Simulation summary

- Be8HfTa3 (Fmmm, No. 69): HISS computed E_gap 0.00 eV
- TiSSe (I212121, No. 24), under uniaxial strain of +2% in the [010] direction: GW (G₀W₀@PBE) computed E_gap 2.25 eV
- BiSbSe3 (Cc, No. 9): HSE06 computed E_gap 0.65 eV
- Re5Fe (Cmmm), on the lattice of Mn5Fe: HSE12s computed E_gap 0.00 eV
- FePTe (P21/c): HSEsol computed E_gap 1.86 eV
- Os2Sb2TeS (P-1), -1.2% uniaxial strain along [010]: PBEsol computed E_gap 0.61 eV
- ordered In0.8Ga0.2N (I4/m, No. 87), under uniaxial strain of -0.8% in the [100] direction: HSE06 computed E_gap 1.30 eV [expt.: In0.8Ga0.2N (alloy, P63mc): band gap 0.98 eV (film, 10 K, photoluminescence)]
- indium selenobromide (P63mc, No. 186): HSE06+D3 computed E_gap 2.61 eV
- PdPtBi2O8 (P2/m, No. 10), fixed NiPtBi2O8 cell: HSE06 computed E_gap 0.00 eV
- chalcopyrite silver thioaluminate, biaxially strained by -1% in the (100) plane: B1WC computed E_gap 3.03 eV [expt.: unstrained AgAlS2 (chalcopyrite, I-42d): band gap 3.13 eV]
- Ti2Pt3Ni3 (Pmmm, No. 47): HSE06 computed E_gap 0.00 eV
- TaMoSi2C4 (P3m1), at 6 GPa: PBEsol+DMFT computed E_gap 0.00 eV